Calculated properties

[rVV10] Nb2VReS8 (Imm2, #44): bulk elastic modulus = 55 GPa
[PET-MAD-S 1.6 (machine-learned potential)] Ba4SnF10 (I4/m): bulk elastic modulus = 65 GPa
[r²SCAN] ZnTi2Te4 (C2/m, #12): bulk elastic modulus = 51 GPa
[GGA-PBEsol] Ta5Os (P4/mmm, #123): bulk elastic modulus = 243 GPa
[GGA-PBEsol] Zn2Pd6B (Fm-3m, #225), at the lattice parameters of Mg2Pd6B: bulk elastic modulus = 149 GPa
[GGA-PBEsol] InGaAl2Sb4 (R3m, #160): bulk elastic modulus = 50 GPa
[SevenNet-l3i5 (machine-learned potential)] SrSnSb2O8 (C2/m): bulk elastic modulus = 36 GPa
[HSE] BeHg2ZnTe4 (P-4m2, #115): bulk elastic modulus = 47 GPa
[PET-OMat-S (machine-learned potential)] CaRh5 (P6/mmm, #191): bulk elastic modulus = 154 GPa
[BEEF-vdW] CaZrSeO6 (P312), on the lattice of CaZrTeO6: bulk elastic modulus = 71 GPa
[SevenNet-0 (machine-learned potential)] Ti3NbCu3 (R3m, #160): bulk elastic modulus = 117 GPa
[PET-OMAD-S (machine-learned potential)] Cu3AsS4 (Pmc21): bulk elastic modulus = 71 GPa
[MACE-MPA-0 (machine-learned potential)] ZrSn3S4Te4 (C2): bulk elastic modulus = 25 GPa
[PET-MAD-S 1.6 (machine-learned potential)] CsRbMg2Bi2 (P4mm, #99): bulk elastic modulus = 19 GPa
[vdW-DF-cx] chromium(IV) oxide (R3m, #160): bulk elastic modulus = 107 GPa; vs experiment: CrO2 (P42/mnm): bulk modulus 235 GPa (powder, high-pressure X-ray diffraction)
[SevenNet-0 (machine-learned potential)] zinc metasilicate (Amm2, #38), at the lattice parameters of ZnGeO3: bulk elastic modulus = 52 GPa; vs experiment: unstrained ZnSiO3 (ilmenite): bulk modulus 216 GPa (K' assumed 4, static compression XRD)